Computed values

compound, space group, system, theory, result, observed
La3CuN3, P4/mmm, -, r2SCAN, lattice constant a 3.773 Å; lattice parameter c 8.724 Å; ρ 6.985 g/cm3; mean nearest-neighbour distance 2.239 Å, -
trigonal BaTiNb2O8, P-3m1, under uniaxial strain of +1.5% in the [11-20] direction, r2SCAN, lattice constant a 5.761 Å; lattice parameter c 7.036 Å; ρ 4.051 g/cm3; mean nearest-neighbour distance 1.922 Å; minimum first-shell distance around Ti 1.942 Å; distance from titanium to the furthest atom in its first coordination sphere 1.950 Å, -
tetragonal NOClF4, I4cm, at 3 gigapascals, HSE06+D3, lattice constant a 5.965 Å; ρ 2.610 g/cm3; mean nearest-neighbour distance 1.572 Å, -
triclinic In2P2S2Te5Se, P1, under uniaxial strain of -0.5% in the [010] direction, r2SCAN, lattice constant a 6.647 Å; length of lattice vector b 6.761 Å; ρ 4.540 g/cm3; mean nearest-neighbour distance 2.329 Å; minimum first-shell distance around S 2.050 Å; distance from sulfur to the furthest atom in its first coordination sphere 2.051 Å, -
tetragonal BeHgS2, I-42d, -, r2SCAN, lattice constant a 5.482 Å; lattice parameter c 10.23 Å; ρ 5.915 g/cm3; mean nearest-neighbour distance 2.232 Å, -
AlB2N3, Cm, +2% biaxial strain in the (001) plane, r2SCAN+rVV10, lattice constant a 5.842 Å; length of lattice vector b 2.682 Å; lattice parameter c 6.977 Å; ρ 2.823 g/cm3; mean nearest-neighbour distance 1.539 Å; minimum first-shell distance around B 1.474 Å, -
tetragonal Cd5STe4, I-4, -, HSE06, lattice constant a 10.15 Å; lattice parameter c 6.425 Å; ρ 5.540 g/cm3; mean nearest-neighbour distance 2.702 Å; average distance from Te to its 4 nearest neighbors 2.837 Å, -
monoclinic Sn3GeSe4, Cm, at 1 gigapascals, PBEsol, lattice constant a 15.49 Å; length of lattice vector b 3.797 Å; lattice parameter c 10.99 Å; ρ 5.350 g/cm3; mean nearest-neighbour distance 2.651 Å; minimum first-shell distance around Se 2.550 Å, -
antiperovskite Sc3InN, Pm-3m, -, PBEsol, lattice constant a 4.416 Å; ρ 5.086 g/cm3; mean nearest-neighbour distance 2.391 Å, a = 4.45 Å (powder)
trigonal LaY2LuO6, P3m1, -1% equibiaxial strain in (0001), r2SCAN, lattice constant a 3.673 Å; lattice parameter c 11.91 Å; ρ 7.012 g/cm3; mean nearest-neighbour distance 2.285 Å; minimum first-shell distance around O 2.195 Å; distance from oxygen to the furthest atom in its first coordination sphere 3.201 Å, -
cubic CmPt2, Fd-3m, -, PBEsol, lattice constant a 7.629 Å; ρ 19.06 g/cm3; mean nearest-neighbour distance 2.852 Å, -
monoclinic InGa2AsSb2, Cm, -, r2SCAN, lattice constant a 14.34 Å; length of lattice vector b 4.317 Å; lattice parameter c 6.125 Å; ρ 5.534 g/cm3; mean nearest-neighbour distance 2.568 Å; conventional unit cell angle β 115.0 deg, -
Cs2LaLuS4, P-3m1, -, r2SCAN, lattice constant a 4.164 Å; lattice parameter c 16.14 Å; ρ 4.851 g/cm3; mean nearest-neighbour distance 2.996 Å, -
CsBrF2, R-3m, -1.5% biaxial strain in the (0001) plane, r2SCAN, lattice constant a 5.614 Å; lattice parameter c 10.19 Å; ρ 4.493 g/cm3; mean nearest-neighbour distance 2.258 Å; minimum first-shell distance around Br 1.969 Å; distance from bromine to the furthest atom in its first coordination sphere 1.969 Å, -
Rh2NiZn4, I4/mmm, -, r2SCAN, lattice constant a 5.738 Å; lattice parameter c 6.010 Å; ρ 8.828 g/cm3; mean nearest-neighbour distance 2.525 Å, -
tetragonal dinickel boride (Ni2B), I4/mcm, under uniaxial strain of -2.4% in the [001] direction, r2SCAN, lattice constant a 4.962 Å; lattice parameter c 4.113 Å; ρ 8.410 g/cm3; mean nearest-neighbour distance 2.095 Å; minimum first-shell distance around Ni 2.115 Å; distance from nickel to the furthest atom in its first coordination sphere 2.642 Å, "unstrained Ni2B (C16, I4/mcm): a = 4.991, c = 4.247 Å; unstrained Ni2B (CuAl2 type, I4/mcm): density = 7.9 g/cm³"
CdZn2S2Te, P3m1, -, r2SCAN, lattice constant a 4.103 Å; lattice parameter c 10.06 Å; ρ 4.923 g/cm3; mean nearest-neighbour distance 2.442 Å, -
hexagonal silicon carbide (SiC), P-6m2, under uniaxial strain of -1% in the [0001] direction, r2SCAN+rVV10, lattice constant a 3.079 Å; lattice parameter c 6.759 Å; ρ 2.400 g/cm3; mean nearest-neighbour distance 1.778 Å; minimum first-shell distance around Si 1.778 Å; distance from silicon to the furthest atom in its first coordination sphere 1.778 Å, "unstrained SiC (4-layer polytype, P63mc): density = 3.2 g/cm³ (ceramic, sintered, mixed 4H/6H, powder with 1.69 wt% O)"
cubic NiZrF6, Fm-3m, -, HSE06, lattice constant a 8.020 Å; ρ 3.398 g/cm3; mean nearest-neighbour distance 2.005 Å; minimum first-shell distance around Zr 2.006 Å; distance from zirconium to the furthest atom in its first coordination sphere 2.006 Å, -
monoclinic Rb2ZrCl2I4, C2/m, -, r2SCAN, lattice constant a 13.07 Å; length of lattice vector b 8.210 Å; lattice parameter c 6.589 Å; ρ 3.999 g/cm3; mean nearest-neighbour distance 2.869 Å; conventional unit cell angle β 99.07 deg, -
cubic Ti3Sn, Pm-3m, -, r2SCAN, lattice constant a 4.154 Å; ρ 6.075 g/cm3; mean nearest-neighbour distance 2.938 Å, Ti3Sn (P63/mmc): density = 6 g/cm³
triclinic K3ZnF6, P-1, -, r2SCAN, lattice constant a 5.982 Å; length of lattice vector b 6.000 Å; lattice parameter c 6.248 Å; ρ 3.024 g/cm3; mean nearest-neighbour distance 2.142 Å; minimum first-shell distance around F 1.931 Å, -
tetragonal V2CuAl, I4/mmm, -, r2SCAN, lattice constant a 3.546 Å; lattice parameter c 8.291 Å; ρ 6.129 g/cm3; mean nearest-neighbour distance 2.508 Å, -
trigonal Sr3SSe2, P-3m1, under uniaxial strain of +0.5% in the [1-100] direction, HSE06, lattice constant a 4.392 Å; lattice parameter c 10.71 Å; ρ 4.213 g/cm3; mean nearest-neighbour distance 3.085 Å; minimum first-shell distance around S 3.051 Å; distance from sulfur to the furthest atom in its first coordination sphere 3.059 Å, -